Simulation summary

[DFT-r2SCAN] LuAu2 in #191, +3.6% uniaxial strain along [0001]: cell length a = 4.632 Å, cell length c = 3.393 Å, mass per unit volume = 14.98 g/cc, mean nearest-neighbour (NN) spacing = 2.839 Å, shortest bond length from Au to its first coordination sphere = 2.674 Å, distance from gold to the furthest atom in its first coordination sphere = 2.674 Å
[DFT-HSE06] orthorhombic FeSi2, -1% biaxial strain in the (010) plane: cell length a = 9.680 Å, unit-cell edge length b = 7.692 Å, cell length c = 7.650 Å, mass per unit volume = 5.225 g/cc, mean nearest-neighbour (NN) spacing = 2.288 Å, shortest bond length from Fe to its first coordination sphere = 2.286 Å; vs lab value: FeSi2 (Cmce): a = 9.879, b = 7.799, c = 7.839 Å (on the paper's own axes); unstrained FeSi2 (Cmce): density 4.93 g/cm³ (298 K, pycnometric)
[DFT-PBEsol] Sc2Ti2Ir3 in #166: cell length a = 4.348 Å, cell length c = 21.95 Å, mass per unit volume = 10.57 g/cc, mean nearest-neighbour (NN) spacing = 2.658 Å, shortest bond length from Ir to its first coordination sphere = 2.598 Å, distance from iridium to the furthest atom in its first coordination sphere = 3.008 Å
[DFT-r2SCAN] In2B2As3Sb in #42, at 2 GPa: cell length a = 7.560 Å, unit-cell edge length b = 7.654 Å, cell length c = 11.68 Å, mass per unit volume = 5.873 g/cc, mean nearest-neighbour (NN) spacing = 2.283 Å, shortest bond length from B to its first coordination sphere = 2.127 Å
[DFT-r2SCAN] Co4Al2Si3Ge in #8: cell length a = 11.46 Å, unit-cell edge length b = 3.918 Å, cell length c = 6.794 Å, mass per unit volume = 6.029 g/cc, mean nearest-neighbour (NN) spacing = 2.293 Å, conventional unit cell angle β = 126.3 deg
[DFT-r2SCAN] cubic perovskite LaFeO3: cell length a = 3.892 Å, mass per unit volume = 6.837 g/cc, mean nearest-neighbour (NN) spacing = 2.107 Å; vs lab value: LaFeO3 (orthorhombic, Pnma): density 6.63 g/cm³
[HSE06+D3] GaAlSe2 in #187, -3% biaxial strain in the (0001) plane: cell length a = 3.637 Å, cell length c = 16.83 Å, mass per unit volume = 4.387 g/cc, mean nearest-neighbour (NN) spacing = 2.418 Å, shortest bond length from Al to its first coordination sphere = 2.413 Å, distance from aluminum to the furthest atom in its first coordination sphere = 2.574 Å
[DFT-r2SCAN] B19 MoRh, +1% biaxial strain in the (100) plane: cell length a = 4.379 Å, unit-cell edge length b = 2.765 Å, cell length c = 4.865 Å, mass per unit volume = 11.21 g/cc, mean nearest-neighbour (NN) spacing = 2.697 Å, shortest bond length from Mo to its first coordination sphere = 2.697 Å
[DFT-r2SCAN] Sc5In4Ge in #123, -1.5% biaxial strain in the (110) plane: cell length a = 3.204 Å, cell length c = 20.70 Å, mass per unit volume = 5.914 g/cc, mean nearest-neighbour (NN) spacing = 3.018 Å, shortest bond length from Ge to its first coordination sphere = 2.863 Å, distance from germanium to the furthest atom in its first coordination sphere = 3.204 Å
[r2SCAN+D3(BJ)] C10H2CuF12O4 in P-1 (remark: doubtful: two programs disagree under rVV10): cell length a = 5.294 Å, unit-cell edge length b = 5.762 Å; vs lab value: a = 5.428, b = 5.849 Å (100 K, crystal structure analysis, on the paper's own axes)
[DFT-PBEsol] UFeGa5 in #123, +1% uniaxial strain along [110]: cell length a = 4.217 Å, cell length c = 6.573 Å, mass per unit volume = 9.129 g/cc, mean nearest-neighbour (NN) spacing = 2.590 Å, shortest bond length from Fe to its first coordination sphere = 2.457 Å, distance from iron to the furthest atom in its first coordination sphere = 2.457 Å; vs lab value: unstrained UFeGa5 (HoGa5Co type, P4/mmm): a = 4.261, c = 6.734 Å
[rev-vdW-DF2] VBr2I in #40, spins parallel: cell length a = 6.223 Å, unit-cell edge length b = 6.510 Å, cell length c = 11.77 Å, mass per unit volume = 4.704 g/cc, mean nearest-neighbour (NN) spacing = 2.579 Å